Benchmark for tetragonal perovskite CsAgF3

### Volume
| source | value | notes |
|---|---|---|
| PET-MAD-S 1.6 (machine-learned potential) | 17.36 Å³/atom | calculated |
| MACE-MPA-0 (machine-learned potential) | 18.58 Å³/atom | calculated |
| GGA-PBE | 18.95 Å³/atom | calculated |
| HSE | 18.84 Å³/atom | calculated |
| r²SCAN | 17.49 Å³/atom | calculated |
| SCAN | 17.3 Å³/atom | calculated |
| DFT-LDA | 16.2 Å³/atom | calculated |
| SevenNet-0 (machine-learned potential) | 19.03 Å³/atom | calculated |
| expt. | 17.94 Å³/atom | diffraction |

### Lattice constant c
| source | value | notes |
|---|---|---|
| GGA-PBE | 8.748 Å | calculated |
| expt. | 8.52 Å | tetragonal distorted perovskite |

### Lattice constant a
| source | value | notes |
|---|---|---|
| GGA-PBE | 6.544 Å | calculated |
| expt. | 6.489 Å | diffraction |